KLiH2O2 (space group Amm2) / WC (remark: doubtful: it includes the strain energy of another functional's geometry) / energy of formation: -1.37 eV/atom
PbSnSSe (space group Pmm2) / PET-OMat-S (machine-learned potential) / energy of formation: -0.48 eV/atom
Y2Sc2AlN5 (space group R3m) / PBEsol / energy of formation: -1.74 eV/atom
ordered Si0.5Ge0.5 (space group Imm2) / MACE-MPA-0 (machine-learned potential) / energy of formation: 0.02 eV/atom
RbBiF6 (space group R-3) / PBEsol / energy of formation: -2.22 eV/atom
BaPbZr2O6 (space group Pmm2) / r2SCAN (remark: doubtful: it includes the strain energy of another functional's geometry) / energy of formation: -3.18 eV/atom
SiC (space group P6_3/mmc) / LDA (remark: doubtful: it includes the strain energy of another functional's geometry) / energy of formation: 0.52 eV/atom; vs observed: SiC (phase not stated): formation enthalpy -0.338 eV/atom (298 K, marked uncertain)
SrSnO3 (space group Imma) / SevenNet-0 (machine-learned potential) / energy of formation: -2.26 eV/atom
In2PAs (space group P-4m2) / PBE+D3(BJ) / energy of formation: -0.20 eV/atom
ordered Hf0.5Ti0.5O2 (space group R-3m) / PBE / energy of formation: -3.26 eV/atom; vs observed: HfTiO4 (orthorhombic alpha-PbO2 type, disordered, Pbcn): formation enthalpy -2034 kJ/mol (powder, 298 K, oxide-melt solution calorimetry with tabulated oxide enthalpies)
Mo3ReSe8 (space group Pmm2) / LDA (remark: doubtful: it includes the strain energy of another functional's geometry) / energy of formation: -0.58 eV/atom
Na2Au (space group I4/mcm) / revPBE / energy of formation: -0.27 eV/atom
In2BiSbTe4 (space group C2/m) / r2SCAN (remark: doubtful: it includes the strain energy of another functional's geometry) / energy of formation: -0.24 eV/atom
VTaO4 (space group P-4m2) / PBE (remark: doubtful: it includes the strain energy of another functional's geometry) / energy of formation: -2.44 eV/atom
Mg3SeTe2 (space group P3m1) / PET-OMat-S+D3(BJ) (machine-learned potential) / energy of formation: -0.93 eV/atom
HfTi3NbN5 (space group I4mm) / PET-OMat-S (machine-learned potential) / energy of formation: -1.61 eV/atom